Calculated properties

Calculations on PbTeO3 (P21/m) (+2% uniaxial strain along [010]) with r²SCAN yield an atomic volume of 17.8 Å³/atom. In the lab, unstrained PbTeO3 (C2/c) shows a volume of 17.46 Å³/atom (295 K, diffraction).
Calculations on Mn3IrN (P-4m2, No. 115) with SevenNet-l3i5 (machine-learned potential) (remark: doubtful) yield an atomic volume of 11.9 Å³/atom. In the lab, Mn3IrN (Pm-3m) shows a volume of 11.98 Å³/atom (diffraction).
Calculations on TiAgCu2 (Fm-3m) with GGA-PBE yield an atomic volume of 14.5 Å³/atom.
Calculations on schafarzikite-type NiSb2O4 with PET-OMat-S (machine-learned potential) (remark: not the ground state; doubtful: the cell isn't fully relaxed) yield an atomic volume of 15.6 Å³/atom. Experiment gives it a volume of 14.79 Å³/atom (diffraction).
With PBE+U, we obtain for Rb2Na4Fe2O5 (P4_2/mnm, No. 136) an atomic volume of 17.5 Å³/atom.
Calculations on WCrO6 (P4/mmm, No. 123) with MACE-MPA-0 (machine-learned potential) yield an atomic volume of 13.6 Å³/atom.
Calculations on Ba2TiSnO6 (P4/mmm) (at 4 GPa) with PET-OMAD-S (machine-learned potential) yield an atomic volume of 13.0 Å³/atom.
Calculations on ZrW2TaSi4 (Pm, No. 6) with GGA-PBEsol yield an atomic volume of 15.1 Å³/atom.
Calculations on hexagonal lanthanum oxide (P-3m1, No. 164) (+2.25% (0001) biaxial strain) with GGA-PBEsol yield an atomic volume of 16.2 Å³/atom. In experiments on unstrained La2O3 (Ia-3), the volume is 18.62 Å³/atom (diffraction).
With rev-vdW-DF2, we obtain for GeBi2Sb2I2 (R-3m) an atomic volume of 33.5 Å³/atom.
With GFN1-xTB (tight binding), we obtain for ordered InP0.8As0.2 (Imm2, No. 44) (+3% axial strain in the [010] direction) an atomic volume of 27.1 Å³/atom.
Calculations on Hf5CuSn3 (P6_3/mcm, No. 193) (+2% (0001) biaxial strain) with GGA-PBEsol yield an atomic volume of 20.5 Å³/atom.
Calculations on SnGeSi2O8 (Pm, No. 6) (-0.75% (100) biaxial strain) with r²SCAN yield an atomic volume of 9.1 Å³/atom.
Calculations on lanarkite (Pb2SO5) with MACE-MPA-0 (machine-learned potential) yield an atomic volume of 16.8 Å³/atom. Measurements on it find a volume of 15.39 Å³/atom (diffraction).
With GFN1-xTB (tight binding), we obtain for ordered WS0.75Se1.25 (P3m1, No. 156) an atomic volume of 18.1 Å³/atom.
Calculations on AuCuO (Cmme, No. 67) with GGA-PBEsol (remark: doubtful) yield an atomic volume of 14.8 Å³/atom.